Calculated properties

Formula & Symmetry & System & Theory & Calculated direct band gap [eV] & measured \\
\hline
3R-WS2 & - & (10-10) biaxial strain, ε∥ = +2%, ε⊥ = 0 & rev-vdW-DF2 & 1.745 & unstrained WS2 (3R, R3m): smallest direct gap = 2.06 eV (77 K, A exciton transition energy, exciton binding not added) \\
ordered ZnS0.5Te0.5 & P-4m2 & -2.25% equibiaxial strain in (110) & PBE0@PBE & 2.459 & - \\
In5ScN6 & P31m & same cell size and shape as In5AlN6 & HSE06 & 1.829 & - \\
stishovite (SiO2) & - & applied [100]–[001] shear of +3.6% & GW (G0W0 from PBE) & 8.490 & unstrained SiO2 (P42/mnm): optical gap = 8.75 eV (single crystal, 290 K, optical absorption threshold) \\